NaCdAlF6 (Pnma): calculated and measured properties

Volume. Calculations give 12.48 Å³/atom with r2SCAN meta-GGA. Measurements give 12.52 Å³/atom (diffraction).